Compound	Symmetry	Case	Theory	Remark	Computed band gap [eV]	lab value
HfGeO4	P2/c	-	optB88-vdW	-	2.96	-
α-cristobalite silicon(IV) oxide	P4₁2₁2, no. 92	(001) facet, 6.9 Å film	LDA	-	3.55	SiO2 (P3221): optical gap = 8.5 eV (the onset of absorption, not the exciton's peak, at 80 K, by optical absorption, on a single crystal)
Sr₂CaMgF₈	I4/mmm, no. 139	-	GW (G₀W₀@PBE)	-	9.53	-
indium monoantimonide (InSb)	-	(110) facet, 14.1 Å film	PBEsol	-	0.37	bulk InSb (ZnS type, F-43m): band gap = 0.17 eV (298 K)
Ge2BiSbTe5	Cm	(010) surface, 6.2 Å film	PBE	-	0.84	-
WMoSe₄	Pmmn, no. 59	2D sheet, 2 layers	HSE06	-	1.72	Mo0.5W0.5Se2 (monolayer, P63/mmc): optical gap = 1.65 eV (monolayer, 12 K, photoluminescence)
R-manganese(IV) oxide	-	(100) facet, 4.5 Å film	LDA	not the ground state; doubtful: the gap is so narrow that the bands may be crossed or inverted	0.03	bulk MnO2 (β, P42/mnm): band gap = 0.26 eV
gallium monophosphide (GaP)	-	(110) facet, 21.1 Å film	HSE06@PBE	-	1.71	bulk GaP (cubic, F-43m): band gap = 2.26 eV (300 K)